Computed values

Formula, Space group, System, expt., Functional, Remark, Result
Cd3ZnSe4, P3m1, +3% shear strain between [11-20] and [1-100], -, GGA-PBE, -, mean distance to the nearest neighbour 2.604 Å; shortest distance from Se to its first shell of neighbours 2.487 Å; longest distance from Se to its first shell of neighbours 2.686 Å
baddeleyite-type NbNO, -, -, -, LDA, doubtful: it includes the strain energy of another functional's geometry, formation energy -2.2 eV per atom
Mg6CoNi2, P2, +2% biaxial strain in the (001) plane, -, LDA, -, calculated band gap 0.0 eV
ScSe, Fm-3m, on the lattice of ScS, -, LDA, -, density of states within about 0.2 eV of the Fermi level 0.451 states/eV per atom; mean Fermi velocity 8.106 10⁵ m/s; shear modulus (Hill average) 72.19 GPa; Young's modulus (Hill average) 190.3 GPa; elastic constant C11 438.2 GPa; elastic constant C12 42.29 GPa
Ba3W2O9, R-3c, -, volume = 14.77 Å³/atom (diffraction), MACE-MPA-0 (machine-learned potential), -, volume 16 Å³ per atom
YGePI2, P-6m2, at 6 GPa, -, HSE06, -, calculated smallest direct gap 0.779 eV
scandium monogermanide (ScGe), Cmcm, -, -, BLYP, -, density of states within about 0.2 eV of the Fermi level 0.527 states/eV per atom; mean Fermi velocity 4.124 10⁵ m/s
GeSiO4, P21/c, +1.5% uniaxial strain along [001], -, rigid-ion Morse (force field), -, volume 9 Å³ per atom
yttrium oxide (Y2O3), R-3c, -, "Y2O3 (cubic, Ia-3): band gap = 5.6 eV", PBE0@PBE, -, calculated band gap 6.9 eV
Chevrel-phase Mo6AgS8, -, +0.75% uniaxial strain along [1-100], "unstrained Mo6AgS8 (rhombohedral, R-3): a = 9.32, c = 10.83 Å (hexagonal axes)", GGA-PBE, -, lattice constant c 10.81 Å; density 5.615 g/cm³; mean distance to the nearest neighbour 2.422 Å; shortest distance from S to its first shell of neighbours 2.403 Å; longest distance from S to its first shell of neighbours 2.478 Å; mean transverse strain -0.214 %
BaCd2Cr6O12, P-6, -, -, r²SCAN, -, largest spin moment on one atom 2.930 μB
hexagonal diamond silicon, P63/mmc, -0.75% biaxial strain in the (0001) plane, -, modified Tersoff (force field), -, lowest optical phonon at the zone centre (negative if imaginary) 186.4 cm⁻¹
8H-silicon carbide, -, +1.6% uniaxial strain along [1-100], "unstrained SiC (8-layer polytype, P63mc): volume = 10.34 Å³/atom (diffraction)", GGA-PBE, -, volume 11 Å³ per atom
MgCd2ZnS4, P3m1, +0.8% uniaxial strain along [11-20], -, GGA-PBEsol, -, lattice constant a 4.002 Å; lattice constant c 26.21 Å; density 4.021 g/cm³; mean distance to the nearest neighbour 2.428 Å; shortest distance from Cd to its first shell of neighbours 2.495 Å; longest distance from Cd to its first shell of neighbours 2.526 Å
EuPdRuAs2, P4/nmm, -, -, GGA-PBE, -, net magnetic moment 1.4 μB per atom
Pd6Si2Ge, P-62c, -, -, GGA-PBEsol, -, formation energy -0.7 eV per atom
AgNbOH3, P-1, -, -, GGA-PBE, -, density of states within about 0.4 eV of the Fermi level 0.274 states/eV per atom
MnFe2Co, P2/m, -, -, r²SCAN, -, calculated band gap 0.0 eV
Ta2VCN2, Amm2, -, -, GGA-PBE, -, formation energy -0.9 eV per atom
CrVS4, P-6m2, +1.5% biaxial strain in the (0001) plane, -, rev-vdW-DF2, -, density of states within about 0.2 eV of the Fermi level 0.403 states/eV per atom; spin polarisation near the Fermi level -26.68 %; largest spin moment on one atom 0.572 μB
AuAgHg2, Pmm2, -1.5% biaxial strain in the (001) plane, -, GGA-PBEsol, -, lattice constant a 3.012 Å; lattice constant b 4.671 Å; lattice constant c 5.303 Å; density 15.72 g/cm³; mean distance to the nearest neighbour 2.907 Å; shortest distance from Ag to its first shell of neighbours 2.903 Å
Li8VO6, R-3, at 2.5 GPa, -, r²SCAN, -, volume 8 Å³ per atom
Zn2SSe, Cm, -, -, MACE-MPA-0 (machine-learned potential), -, volume 22 Å³ per atom
Ge2PBr, -, "2D sheet, +1% biaxial strain in its plane", -, HSE03, -, calculated smallest direct gap 1.584 eV